{"formula": "ZrSiC2", "sg": "P63mc", "case": "-2.4% biaxial strain in the (0001) plane", "xc": "PBEsol", "volume per atom [Å³/atom]": 12.6}
{"formula": "Al4NPAs2", "sg": "R3m", "case": "at 3 GPa", "xc": "PET-OMAD-S (machine-learned potential)", "volume per atom [Å³/atom]": 18.3}
{"formula": "wurtzite InSb", "measured": "InSb (F-43m): volume = 34.12 Å³/atom (diffraction)", "xc": "PET-OMAD-S+D3(BJ) (machine-learned potential)", "volume per atom [Å³/atom]": 33.3}
{"formula": "Ti₂WNiSi₄", "sg": "Pm, No. 6", "case": "-1% (100) biaxial strain", "xc": "PBEsol", "volume per atom [Å³/atom]": 13.6}
{"formula": "PbSnO₃", "sg": "P4mm, No. 99", "measured": "PbSnO3 (Fd-3m): volume = 15.39 Å³/atom (diffraction)", "xc": "rev-vdW-DF2", "volume per atom [Å³/atom]": 14.0}
{"formula": "tiemannite (HgSe)", "measured": "volume = 28.07 Å³/atom (diffraction)", "xc": "LDA", "volume per atom [Å³/atom]": 28.2}
{"formula": "SiO₂", "sg": "P6₂22, No. 180", "case": "+2% (0001) biaxial strain", "measured": "unstrained SiO2 (P6222): volume = 13.23 Å³/atom (diffraction)", "xc": "PBE+D3(BJ)", "volume per atom [Å³/atom]": 14.0}
{"formula": "rock salt GeC", "sg": "Fm3̄m, No. 225", "case": "-1.5% (001) biaxial strain", "xc": "LDA", "volume per atom [Å³/atom]": 10.1}